First-principles data

| Crystal | Symmetry | System | Method | Result | measured |
|---|---|---|---|---|---|
| Li2UF8 | I4/mmm | - | PBEsol | calculated Eg^dir 2.634 eV | - |
| Na3Eu3Sb2Bi | P-62m | - | HSE06 | calculated energy band gap 0.80 eV | - |
| C10H8Br2F2N2Ni | P-1 | at 0.5 GPa | HSEsol | calculated energy band gap 3.54 eV | - |
| cubic antiperovskite Ca3GeO | - | (001)-plane biaxial strain: +3% | HSE12s | calculated Eg^dir 0.241 eV | unstrained Ca3GeO (Imma): band gap 0.8 eV (powder, diffuse reflectance) |